Calculated properties

1. BaNa2GeSSe3 (P1): LAK CBM effective mass 0.49 m₀
2. ScMnFe2C (P4/mmm): PBEsol (remark: doubtful) net magnetic moment μ 0.73 μB per atom
3. HfPd2Se6 (C2/m): r2SCAN-L (remark: doubtful: it includes the strain energy of another functional's geometry) E_f -0.65 eV per atom
4. LGSe (LiGaSe2) (P4/nmm), ordered Pccm structure with 0% unlike-atom pairs: PET-OMat-S (machine-learned potential) (remark: doubtful: it includes the strain energy of another functional's geometry) ΔE relative to the Ibam configuration 320.0 meV per atom
5. PbMnWO6 (P312): r2SCAN G_Hill 48.94 GPa, isotropic Young's modulus in the Voigt–Reuss–Hill (VRH) scheme 128.0 GPa, second-order elastic constant C11 241.2 GPa, second-order elastic constant C12 112.3 GPa, second-order elastic constant C13 66.92 GPa, second-order elastic constant C33 114.6 GPa
6. niobium monosulfide (NbS) (P-6m2), biaxial ε∥ = +2.25%, (0001) plane: HSE06 electronic DOS in a window of about ±0.2 eV centered on the Fermi energy 0.547 states/eV per atom, ⟨vF⟩ 6.405 10⁵ m/s, E_strain 16.54 meV per atom, average in-plane stress (tensile positive) 7.437 GPa
7. Pt2Si3 (P63/mmc): r2SCAN lattice parameter a 3.910 Å, c-axis length 12.02 Å, ρ 9.904 g/cm3, mean nearest-neighbour distance 2.463 Å, min. Pt–1NN distance 2.420 Å, maximum distance from Pt to its first-shell neighbors 2.715 Å [experimental value: Pt2Si3 (P63/mmc): a = 3.841, c = 11.924 Å (film, X-ray diffraction)]
8. Ba3V2O3S4 (P63): PBEsol+DMFT largest persistent d-electron local moment in the paramagnet 1.957 μB, largest instantaneous d-shell magnetic moment 2.370 μB, quasiparticle mass renormalization 3.426
9. SrCu3InSe4 (Ama2): r2SCAN ρ 5.668 g/cm3, mean nearest-neighbour distance 2.524 Å, lattice parameter a 10.97 Å, length of lattice vector b 10.97 Å, c-axis length 6.906 Å, mean first-shell distance ⟨R⟩ for the Se site 2.519 Å
10. Nb3Ru5Ir4 (Pmmm): MS1 volume 14.4 A^3/atom
11. Mn2Ta2CSi2 (I4/mmm): HSE06 (remark: doubtful) second-order elastic constant C44 69.72 GPa, Hill-averaged Poisson ratio 0.232, longitudinal acoustic velocity (polycrystalline average) 5.644 km/s, vt (polycrystal) 3.335 km/s, Debye temperature from elastic constants 458.8 K
12. Ti4CuAl5 (P4/mmm): r2SCAN ρ 4.196 g/cm3, mean nearest-neighbour distance 2.745 Å, lattice parameter a 2.832 Å, c-axis length 19.25 Å, average nearest-neighbor distance at the 12-coordinate Cu site 2.654 Å
13. Mn6ZnSn (P-6m2): PBEsol (remark: not the ground state) net magnetic moment μ 0.85 μB per atom
14. YCu4Ga (Cmmm): PET-OMat-S (machine-learned potential) min. optical phonon freq. at Γ (imag. as negative) 77.68 1/cm
15. BaMgAg2Nb2O8 (P-3), in the BaMgAg2As2O8 lattice: HSE06+BSE binding energy Eb of the lowest-energy direct exciton 0.677 eV, refractive index at 589 nm including excitonic effects 2.155
16. ordered Cd0.2Mg0.8Se0.6Te0.4 (Cm): LDA CBM effective mass 0.15 m₀
17. Ta3Sb2 (R-3m), on the lattice of V3Sb2: r2SCAN electronic DOS in a window of about ±0.2 eV centered on the Fermi energy 0.572 states/eV per atom
18. ZrMnPd6 (P4/mmm), in the TaMnPd6 lattice: OFR2 electronic DOS in a window of about ±0.2 eV centered on the Fermi energy 0.570 states/eV per atom, spin polarization around the Fermi energy 0.22 %, largest atomic spin magnetic moment 3.979 μB
19. Y2ScAlO6 (R-3): r2SCAN median ħω of optical transitions 9.200 eV
20. InB4N2Sb3 (R3m): r2SCAN+rVV10 electronic DOS in a window of about ±0.2 eV centered on the Fermi energy 0.161 states/eV per atom
21. ordered Mg0.25Hg0.25Zn0.5Te (Ama2): PET-OMAD-S+D3(BJ) (machine-learned potential) vt (polycrystal) 1.607 km/s, Debye temperature from elastic constants 173.7 K
22. CaMn2O5 (Pmmn): BEEF-vdW (remark: not the ground state; doubtful: it includes the strain energy of another functional's geometry) E_f -1.99 eV per atom
23. Co4Ni3Ga (I4/mmm), biaxial ε∥ = +0.5%, (001) plane: PBEsol+DMFT calculated band gap Eg 0.00 eV
24. ordered W0.5Mo0.5S0.5Se1.5 (Pm): mBJ mh* (harmonic average over directions) 0.917 m₀
25. zirconium dioxide (ZrO2) (Pbca): rigid-ion Morse (force field) ΔE relative to P3121 -799.3 meV per atom
26. Rh7Au (Fm-3m): r2SCAN E_f 0.11 eV per atom
27. HfMoSn2S8 (C2/m): PBEsol+DMFT largest persistent d-electron local moment in the paramagnet 1.197 μB, largest instantaneous d-shell magnetic moment 2.053 μB
28. Ni2AgSn (Ama2): r2SCAN+rVV10 (remark: doubtful: it includes the strain energy of another functional's geometry) E_f 0.06 eV per atom
29. Ti2Ir2CoCuAl2 (P-4m2), spins parallel: LDA net magnetic moment μ 0.14 μB per atom
30. Ti2Nb4Mo8AlAg (C2/m), [100] axis strained uniaxially by +0.8%: PBEsol electronic DOS in a window of about ±0.4 eV centered on the Fermi energy 0.975 states/eV per atom, E_strain 0.668 meV per atom, stress along the uniaxial loading direction (positive for tension) 1.773 GPa
31. Ni3CuAl2 (P3m1), +2.4% equibiaxial strain in (11-20), other strain components zero: HSE06 calculated band gap Eg 0.00 eV
32. catangasite (Ca3Ga3Si2TaO14): PBEsol volume 12.3 A^3/atom [experimental value: volume = 12.34 Å³/atom (293 K, diffraction)]